SnPtSeS$_3$, two-dimensional crystal / MACE-MPA-0 (machine-learned potential) / mixing energy relative to isostructural SnPtSe$_4$ and SnPtS$_4$ sheets -8.005 meV per atom
Pt2SSe2Te in P3m1 / PBE+D3(BJ) / unit cell dimension a 3.807 Å / cell length c 9.595 Å
TaMo in Cmmm, (100) surface, 9.6 Å film / PBEsol / surface formation energy 3.56 J/m2
trigonal SiC in P3m1, boron incorporated on the carbon sublattice (site 3 of 5), 1 of 20 replaced / PBEsol+D3 (remark: doubtful: it includes the strain energy of another functional's geometry) / ΔE$_{sub}$ 2.07 eV
Li2GaPTe in P4/mmm / PBEsol / density of states within about 0.2 eV of the Fermi energy 0.263 states/eV per atom
Ba2HfTaO6 in P4/mmm / PBEsol (remark: doubtful: it includes the strain energy of another functional's geometry) / formation energy from the elements -3.33 eV per atom
bronze-phase TiO$_2$, (100) slab, film 11.7 angstroms in thickness / Buckingham (force field) / surface formation energy 1.20 J/m2; vs experimental value: TiO2 (rutile, P42/mnm): mean surface energy 2.2 J/m² (surface enthalpy)
tetragonal Be$_3$ZnO$_4$ in I-42m, neutral zinc vacancy defect, biaxial ε$_∥$ = +0.5% on (001), 32 atoms/cell / PBEsol / mean outward displacement of first-shell atoms from the defect site 0.118 Å / maximum atomic displacement in the host lattice 0.125 Å
γ-GaSe in R3m, sheet, 1 layer / PBE+D3(BJ) / ionization energy 5.84 eV; vs experimental value: GaSe (P-6m2): ionisation energy 5.4 eV (ultraviolet photoemission in ultrahigh vacuum)
SnGeSeTe in P4mm, (110) surface, 8.9 Å film / HSE06@PBE (remark: doubtful: the step to a band edge, which was taken from another method's bands, may not hold here) / calculated minimum direct band gap 0.851 eV
hexagonal Zr$_{12}$MnNiTe$_4$ in P-62m / r²SCAN / density of states within about 0.4 eV of the Fermi energy 0.712 states/eV per atom / arithmetic mean of the Voigt and Reuss shear moduli 62.80 GPa / VRH Young's modulus 160.3 GPa / elastic constant C$_{11}$ 199.7 GPa / elastic constant C$_{12}$ 86.26 GPa / elastic constant C$_{13}$ 80.51 GPa
orthorhombic Ag$_2$CuAl$_2$ in Immm, (001) slab, film 6.8 angstroms in thickness / revPBE+D3(BJ) / workfunction 4.25 eV
orthorhombic ordered Zn$_{0.5}$Cd$_{0.5}$S$_{0.75}$Se$_{0.25}$ in Amm2 / r²SCAN / calculated VBM–CBM gap 1.53 eV
hexagonal HfTi$_2$ in P-6m2, (11-20) slab, film 11.6 angstroms in thickness / PBEsol / mean nearest-neighbour (NN) spacing 2.733 Å / separation of the film's two opposite outermost atomic planes 9.451 Å / minimum nearest-neighbour distance 2.631 Å
triclinic ordered Hf$_{0.5}$Zr$_{0.5}$Sn$_2$S$_4$Se$_2$ in P1, neutral selenium vacancy defect (site 2 of 4), supercell of 36 atoms / PBE+D3(BJ) (remark: doubtful: the moment doesn't fit the electron count, so bands are partly filled on this k-mesh) / total magnetic moment per cell 1.514 μB / maximum site-projected spin moment 0.190 μB
monoclinic ordered MoSe$_{0.5}$Te$_{1.5}$ in Pm, two-dimensional crystal, number of layers: 1 / LDA (remark: doubtful: it includes the strain energy of another functional's geometry) / formation energy from the elements -0.27 eV per atom